Q: What does PET-OMAD-S (machine-learned potential) give for ordered Zn0.5Hg0.5Se0.75Te0.25 [No. 6] (-2.4% axial strain in the [100] direction)?
A: The mean atomic volume is 26.6 Å3/atom.

Task: estimate the r²SCAN result for AgCu2Sn [No. 6].
Answer: mean atomic volume 15.8 Å3/atom

Task: estimate the MACE-MPA-0 (machine-learned potential) result for LiTlSn2As4 [No. 82] (at 3 GPa).
Answer: mean atomic volume 26.8 Å3/atom

Q: What does PET-OMat-S+D3(BJ) (machine-learned potential) give for W3MoSe4Te4 [Pmm2] (-2% uniaxial strain along [001])?
A: The mean atomic volume is 22.2 Å3/atom.

Task: estimate the LAK result for SnSi4C5 [R3m] (+3% biaxial strain in the (0001) plane).
Answer: mean atomic volume 12.2 Å3/atom

Q: What does CHGNet 0.3.0+D3(BJ) (machine-learned potential) give for ordered Ga0.5Al0.5P [No. 156] (+1% axial strain in the [0001] direction)?
A: The mean atomic volume is 20.2 Å3/atom.

Task: estimate the SevenNet-0+D3(BJ) (machine-learned potential) result for SnZnO2 [No. 99] (at 4 GPa).
Answer: mean atomic volume 13.7 Å3/atom

Task: estimate the PET-OMat-S (machine-learned potential) result for η2-AlCu [C2/m] (+1.6% biaxial strain in the (100) plane).
Answer: mean atomic volume 14.3 Å3/atom
In the lab, unstrained AlCu (C2/m) shows a volume of 14.03 Å³/atom (diffraction).

Task: estimate the GGA-PBEsol result for BaNi2As2 [No. 139] (at 20 GPa).
Answer: mean atomic volume 15.7 Å3/atom

Q: What does GGA-PBE give for CeVO4 (cerium vanadate) [No. 141] (biaxial ε∥ = -1.6%, (100) plane)?
A: The mean atomic volume is 14.3 Å3/atom.
Experimentally, unstrained CeVO4 (I41/amd) has a volume of 14.83 Å³/atom (diffraction).

Task: estimate the r²SCAN result for W2TiRuO8 [No. 8].
Answer: mean atomic volume 11.4 Å3/atom

Task: estimate the PET-OMAD-S (machine-learned potential) result for IrAgCdSn [P21] (-0.8% biaxial strain in the (100) plane).
Answer: mean atomic volume 18.1 Å3/atom

Q: What does PET-OMat-S (machine-learned potential) give for HfGe2NbO8 [C222] (+2.4% uniaxial strain along [010])?
A: The mean atomic volume is 12.9 Å3/atom.

Task: estimate the DFT-LDA result for CdSnO2 [P4mm].
Answer: mean atomic volume 15.7 Å3/atom

Q: What does GGA-PBE give for ZrO2 (zirconia) [No. 137]?
A: The mean atomic volume is 11.6 Å3/atom.
In the lab, it shows a volume of 11.13 Å³/atom (diffraction).

Q: What does DFT-LDA give for ordered ZnGe0.25Si0.75N2 [No. 81] (biaxial ε∥ = -0.8%, (110) plane)?
A: The mean atomic volume is 10.1 Å3/atom.

Q: What does SevenNet-l3i5 (machine-learned potential) give for CoWP [No. 62] (biaxial ε∥ = -0.5%, (001) plane)?
A: The mean atomic volume is 12.2 Å3/atom.

Task: estimate the RPBE result for NaI [Fm-3m].
Answer: mean atomic volume 37.5 Å3/atom
In the lab, it shows a volume of 33.90 Å³/atom (diffraction).

Q: What does WC give for ordered K0.5Na0.5GaO2 [No. 1]?
A: The mean atomic volume is 11.5 Å3/atom.

Task: estimate the r²SCAN result for HfGe2SiO8 [No. 6].
Answer: mean atomic volume 9.7 Å3/atom

Q: What does DFT-LDA give for RbAsF6 (rubidium hexafluoroarsenate) [No. 148]?
A: The mean atomic volume is 13.7 Å3/atom.

Task: estimate the DFT-LDA result for ordered CdS0.6Se0.4 [No. 160].
Answer: mean atomic volume 25.4 Å3/atom

Q: What does DFT-LDA give for ordered Sn0.5Ge0.5O2 [No. 65] (biaxial ε∥ = -2%, (001) plane)?
A: The mean atomic volume is 10.1 Å3/atom.

Task: estimate the SevenNet-l3i5 (machine-learned potential) result for TiC (titanium carbide) [No. 156].
Answer: mean atomic volume 11.2 Å3/atom
In experiments on TiC (Fm-3m), the volume is 10.13 Å³/atom (diffraction).